We ran vdW-DF-cx on orthorhombic PtSi2Zr (Pmn2_1, No. 31) (+1.2% biaxial strain in the (010) plane) and found that its DOS within ~0.2 eV of EF is 0.300 states/eV per atom.

We ran r²SCAN0 on orthorhombic Ge5Si (Imm2, No. 44) (+1% biaxial strain in the (001) plane, other dimensions held) (remark: doubtful: the step to a band edge, which was taken from another method's bands, may not hold here) and found that its theoretical energy band gap is 1.65 eV.

When tetragonal BrClH2Sr2 (P4mm, No. 99) is calculated with AM05, the theoretical energy band gap is 3.83 eV.

When HfWO5 (Pm) (+1% biaxial strain in the (100) plane) is calculated with GGA-PBE, the theoretical smallest direct gap is 0.563 eV.

We ran r²SCAN on cubic Cl6Tl2W (Fm-3m, No. 225) and found that its DOS within ~0.2 eV of EF is 1.142 states/eV per atom.

We ran GGA-PBEsol on cubic Co3NTl (Pm-3m, No. 221) (spins alternating (111) planes) and found that its volume is 11.1 Å^3/atom.

Experiment gives TiCo2Al (L2_1, Fm-3m) a saturation moment per atom of 0.175 μB. When TiCo2Al (P4/mmm) is calculated with GGA-PBE, the net magnetization is 0.20 Bohr magnetons per atom.

When tetragonal FeMnPt6 (P4/mmm, No. 123) (+1.5% uniaxial strain along [110]) is calculated with GGA-PBEsol, the volume is 14.5 Å^3/atom.

Measurements on unstrained Ni5Sc (P6/mmm) find a volume of 12.34 Å³/atom (diffraction). We ran RPBE on hexagonal Ni5Sc (P6/mmm, No. 191) (-1.6% uniaxial strain along [0001]) and found that its volume is 13.2 Å^3/atom.

We ran GGA-PBEsol on orthorhombic AsIn3N2 (Imm2, No. 44) and found that its longest As bond length in the first coordination shell is 2.615 angstrom.

We ran GGA-PBE on TaSi5Ge6 (P-4m2) (at 4 GPa) and found that its DOS within ~0.4 eV of EF is 0.316 states/eV per atom.

When tetragonal Al2LaLuO6 (I-42m, No. 121) (+1% uniaxial strain along [110]) is calculated with r²SCAN0+D4, the theoretical energy band gap is 6.49 eV.

We ran r²SCAN on monoclinic Cu4O8SiSn (P2/m, No. 10) (+3% biaxial strain in the (001) plane, other dimensions held) (remark: doubtful: the average over energy may be far from the value at the Fermi level itself, and can even change the other way) and found that its DOS within ~0.4 eV of EF is 0.516 states/eV per atom.

We ran Tersoff (force field) on cubic C5Si3 (P-43m, No. 215) (-0.75% biaxial strain in the (001) plane) and found that its lowest zone-center optical phonon frequency (negative if imaginary) is 725.6 cm-1.

When Ga2Al2N3As (Pm) (+1% uniaxial strain along [100]) is calculated with PET-OMAD-S (machine-learned potential), the volume is 13.4 Å^3/atom.

We ran PET-OMAD-S (machine-learned potential) on ScCu2InO4 (C2/m) (-3% biaxial strain in the (001) plane, other dimensions held) and found that its energy relative to the unstrained structure is 29.85 meV/atom and its mean in-plane normal stress in the tension-positive convention is -13.03 GPa.

When tetragonal BaFe2O6Ti (P4/mmm, No. 123) is calculated with rigid-ion Morse (force field) (remark: without LO-TO splitting), the highest phonon wavenumber at q = 0 (without LO–TO splitting) is 850 cm-1.

We ran SevenNet-l3i5 (machine-learned potential) on Cs2CuCl4 (I4/mmm) and found that its elastic constant C11 is 21.39 GPa, its elastic constant C12 is 13.93 GPa, its elastic constant C13 is 9.66 GPa, its elastic constant C33 is 30.73 GPa and its elastic constant C44 is 0.22 GPa.

We ran GGA-PBEsol on cubic CaCl2 (calcium chloride) (Fm-3m, No. 225) (+3.38% shear strain between [110] and [001]) and found that its lowest zone-center optical phonon frequency (negative if imaginary) is 147.1 cm-1 and its average high-frequency dielectric constant is 3.224.

When Mg4S3Te (Pm) (+2.25% uniaxial strain along [010]) is calculated with GGA-PBEsol, the electron effective mass m* is 0.23 mₑ.

When tetragonal Al2CoCu (P4/mmm, No. 123) (+1.5% uniaxial strain along [100]) is calculated with GGA-PBE, the lattice parameter c is 5.917 angstrom, the volumetric mass density is 5.838 g/cm3, the mean NN distance is 2.510 angstrom, the shortest Al–X distance (X in the first shell) is 2.482 angstrom, the longest Al bond length in the first coordination shell is 3.146 angstrom and the average lateral strain is -0.552 %.

When monoclinic Be2CdO4Zn (Pm, No. 6) (-1% uniaxial strain along [100]) is calculated with GGA-PBE, the theoretical smallest direct gap is 1.533 eV.

When Zr3GeO8 (I-42m) is calculated with GGA-PBEsol, the formation energy per atom is -3.11 eV atom⁻¹.

We ran LDA on tetragonal CuNiTi (I4mm, No. 107) (-1% uniaxial strain along [110]) and found that its volume is 12.0 Å^3/atom.

When InP (cubic, F-43m) is measured, the density is 4.79 g/cm³. When InP (I4/mcm) is calculated with GGA-PBEsol, the volumetric mass density is 6.018 g/cm3, the mean NN distance is 2.717 angstrom, the unit-cell edge length a is 6.885 angstrom, the lattice parameter c is 6.789 angstrom and the ⟨dNN⟩ (P site, 2-fold coordination) is 2.624 angstrom.

Measurements on NiAl (Pm-3m) find a volume of 11.96 Å³/atom (diffraction). When CsCl-type nickel monoaluminide is calculated with GGA-PBEsol, the volume is 11.7 Å^3/atom.

We ran HSEsol on Ba2ZrTiO6 (P4/mmm) and found that its theoretical smallest direct gap is 3.324 eV.

We ran GGA-PBE on rhombohedral Pb5S2Se3 (R-3m, No. 166) (+1.5% uniaxial strain along [11-20]) and found that its directional harmonic mean hole mass ⟨1/mh*⟩⁻¹ is 0.141 mₑ, its energy relative to the unstrained structure is 1.111 meV/atom and its uniaxial tensile stress (negative in compression) is 0.841 GPa.

When monoclinic AlAs5In5P (Pm, No. 6) is calculated with GGA-PBEsol, the formation energy per atom is -0.23 eV atom⁻¹.

When tetragonal LiInTe2 (lithium indium telluride) (I4/mcm, No. 140) is calculated with PET-MAD-S 1.6 (machine-learned potential), the lowest zone-center optical phonon frequency (negative if imaginary) is -111.0 cm-1.

When rhombohedral C5Nb4V (R-3m, No. 166) (at 4 GPa) is calculated with GGA-PBEsol, the relative volume change is -1.215 %.

We ran PBE+U on orthorhombic Co2F7NaSr (Imma, No. 74) and found that its maximum site-projected spin moment is 2.790 μB.